Computed values

cubic perovskite SrFeO3, +3% biaxial strain parallel to (110), zero out-of-plane strain by DFT-PBEsol => magnetization M 0.70 μB/atom [measured: unstrained SrFeO3 (Pm-3m): saturation moment per atom = 0.7 μB (in a saturating field, 4 K, pulsed-field magnetization along [111])]